DFT results

Calculations on La2Rh4NiPdB2 (I4/mmm, tetragonal) with HSE06 hybrid DFT yield an incompressibility of 170 GPa.

Calculations on Ag2ZnPbS4 (I-4) (-1% biaxial strain in the (001) plane) with PET-OMat-S (machine-learned potential) yield an E(ε) − E(0) of 0.745 meV atom⁻¹ and an average of the two in-plane principal stresses (tension taken as positive) of -0.476 GPa.

Calculations on KNaLiAsS4 (I-4, tetragonal) with DFT-LDA yield a longitudinal sound velocity v_l (polycrystalline) of 4.346 km/s, a polycrystalline transverse sound velocity of 2.276 km/s and a θ_D from elastic constants of 270.4 K.

With TM, we obtain for HgGaCl (P3m1, trigonal) an average electron effective mass of 0.34 m₀.

Calculations on K2AuBr4 (P4/mmm, tetragonal) with MS-PBEl (remark: doubtful: a missing or small moment may come from starting with too little spin, or none) yield a computed E_gap of 0.00 eV.

With r2SCAN meta-GGA, we obtain for Sn3Ge5 (Cm, monoclinic) (under biaxial strain of +3% in the (001) plane, other dimensions fixed) a mean NN distance of 2.583 Å, a shortest Ge–neighbor distance in the first coordination shell of 2.528 Å and a maximum distance from Ge to its first-shell neighbors of 2.783 Å.

With HSE06 hybrid DFT, we obtain for Au3InSnBi (R3, rhombohedral) (shear strain of +1.8% between the [11-20] and [1-100] directions) a D(E) averaged from about 0.2 eV below to about 0.2 eV above E_F of 0.338 states/eV per atom, an E(ε) − E(0) of 0.142 meV atom⁻¹ and a shear component of the stress tensor of 0.095 GPa.

Calculations on MgMnPt4Au2N2 (I4/mmm, tetragonal) with r2SCAN meta-GGA (remark: not the ground state) yield a net spin moment of 0.38 μB per atom.

With r2SCAN+D3(BJ), we obtain for BiInSb2S6 (Cm) a ρ_calc of 5.144 g/cc, a mean NN distance of 2.613 Å, a lattice parameter along the a axis of 18.64 Å, a lattice constant b of 3.879 Å, a lattice constant c of 6.830 Å and a lattice parameter β (conventional cell) of 96.74 degrees.

Calculations on Mg3HgS4 (P-43m, cubic) with DFT-LDA (remark: without LO-TO splitting) yield a top zone-centre optical mode of 355 cm^-1.

With CAM-B3LYP, we obtain for KNa2TlBrCl3 (Pm, monoclinic) (under biaxial strain of +3% in the (001) plane, other dimensions fixed) a computed E_gap of 7.34 eV.

With DFT (PBEsol), we obtain for NbV3Se10 (P1, triclinic) a computed E_gap of 0.00 eV.

With DFT (PBEsol), we obtain for RuCuAl (P4/nmm, tetragonal) (fixed FeCuAl cell) (remark: without LO-TO splitting) a top zone-centre optical mode of 374 cm^-1.

With DFT (PBEsol), we obtain for In4Al2As3Sb3 (P3m1, trigonal) (fixed In4Al2P3Sb3 cell) a computed E_gap of 0.00 eV.

Calculations on PdPt3 (I4/mmm, tetragonal) (fixed PdCu3 cell) with DFT (PBEsol) yield a bulk resistivity at room temperature of 4.7 uOhm cm.

With r2SCAN meta-GGA, we obtain for In2SnTe (I-42d) (remark: without LO-TO splitting) a top zone-centre optical mode of 196 cm^-1.

With rVV10, we obtain for H4SnP2F2 (C2/m, monoclinic) (under biaxial strain of -1% in the (001) plane) a computed direct band gap of 1.033 eV.

With DFT (PBEsol), we obtain for Cu2CdO4 (I4_1/amd, tetragonal) (remark: doubtful) an average high-frequency dielectric constant of 8.264 and a n_∞ (orientational average) of 2.875.

With r2SCAN meta-GGA, we obtain for YZn3Ni2 (Cmmm, orthorhombic) a D(E) averaged from about 0.2 eV below to about 0.2 eV above E_F of 0.548 states/eV per atom.

With DFT (PBEsol), we obtain for CdZn3TeS3 (Amm2) a Voigt–Reuss–Hill shear modulus of 24.27 GPa, a Hill-averaged Young's modulus of 64.36 GPa, a frequency of the highest optical mode at Γ in the computed cell of 297.6 cm^-1, an enthalpy of mixing ΔH_mix from the Amm2 end members CdZn3S4 and CdZn3Te4 of 82.82 meV atom⁻¹, a ν (Hill average) of 0.326 and a longitudinal sound velocity v_l (polycrystalline) of 4.386 km/s.

Calculations on Ba2OsInO6 (Fm-3m, cubic) with HSE06 hybrid DFT (remark: not the ground state) yield a largest atomic spin magnetic moment of 1.663 μ_B.

With r2SCAN+SOC, we obtain for SrIrCuZn (R3m, rhombohedral) a mean atomic volume of 21.3 Å³/atom.

With rVV10, we obtain for PdSe2Br6 (P-1, triclinic) (under 4 GPa pressure) a mean atomic volume of 26.0 Å³/atom.

With MACE-MPA-0 (machine-learned potential), we obtain for 2H-AuAlO2 (P63/mmc) a mean atomic volume of 11.5 Å³/atom.

Calculations on PdRh3 (P4/mmm) with r2SCAN meta-GGA yield a basal-plane resistivity due to electron-phonon scattering at room temperature of 8.451 uOhm cm, a c-axis resistivity due to electron-phonon scattering at room temperature of 9.923 uOhm cm, an electron-phonon coupling parameter of 0.392 and a mean free path l_e of conduction electrons at room temperature of 5.976 nm.

With r2SCAN meta-GGA, we obtain for BeZn4SeTe4 (Imm2, orthorhombic) a m_h* (harmonic average over directions) of 0.390 m₀.

With GFN1-xTB (tight binding), we obtain for hexagonal BN (+1% strain along [11-20], no Poisson relaxation) a computed E_gap of 3.99 eV. When unstrained BN (hexagonal, P63/mmc) is measured, the band gap is 6.4 eV (approximate).

Calculations on alpha-PbO2 (Pbcn) (+3.6% shear strain between [001] and [100]) with PET-MAD-S 1.6 (machine-learned potential) (remark: without LO-TO splitting) yield a top zone-centre optical mode of 623 cm^-1. Measurements on unstrained PbO2 (P42/mnm) find a highest zone-centre phonon of 653 cm⁻¹ (Raman).

With r2SCAN+rVV10, we obtain for La2AuO2 (I4/mmm, tetragonal) a mean atomic volume of 20.9 Å³/atom.

With HSE06 hybrid DFT, we obtain for Zr2Mo3Al (R-3m, rhombohedral) a computed E_gap of 0.00 eV.

Calculations on B3N2P (I-4m2, tetragonal) with PET-MAD-S 1.6 (machine-learned potential) yield an elastic stiffness constant C44 of 301.5 GPa, a ν (Hill average) of 0.174, a Vickers hardness H_V from an empirical formula of 31.66 GPa, a longitudinal sound velocity v_l (polycrystalline) of 12.62 km/s, a polycrystalline transverse sound velocity of 7.928 km/s and a θ_D from elastic constants of 1323 K.

With DD-RSH-CAM, we obtain for RbKLi2Se2 (P4mm) a computed direct band gap of 4.415 eV.